formula & space group & case & functional & remark & result & experiment \\
\hline
Heusler MnPd2Sb & Fm-3m & +0.8% uniaxial strain along [001] & r2SCAN+rVV10 & - & calculated energy band gap 0.00 eV & - \\
cadmium copper oxide (CdCu$_2$O$_3$) & I$\bar{4}$m2 & - & LAK & doubtful: it includes the strain energy of another functional's geometry & formation energy per atom -0.98 eV per atom & - \\
ordered Sc$_{0.5}$Al$_{0.5}$N & C2/m & - & GGA-PBEsol & - & ρ 4.199 g/cc; mean nearest-neighbour distance 2.105 Å; unit-cell edge length a 15.72 Å; b-axis lattice constant 3.027 Å; c-axis length 5.271 Å; interaxial angle β in the conventional cell 109.1 ° & - \\
GeMgO$_3$ & R32 & - & GGA-PBE & without LO-TO splitting & ω$_{max}$(Γ) 684 cm^-1 & GeMgO3 (R-3): highest zone-centre phonon = 722 cm⁻¹ (powder, Raman and infrared spectroscopy) \\
LaSb2FeO6 & R3 & - & GGA-PBEsol & doubtful & calculated energy band gap 1.01 eV & - \\
ZnTe & F-43m & +0.8% biaxial strain in the (001) plane & PBE+D3(BJ) & - & lowest ω$_{opt}$(Γ) (< 0 if imaginary) 192.1 cm^-1 & - \\
SnZnO2 & P4mm & at 1 GPa & PBE+D3(BJ) & - & volume strain ε$_V$ -3.490 % & - \\
intermetallic HfZrNi$_2$Sn$_2$ & R3m & +1% [0001] uniaxial strain & GW (G₀W₀@PBE) & - & calculated smallest direct gap 1.136 eV & - \\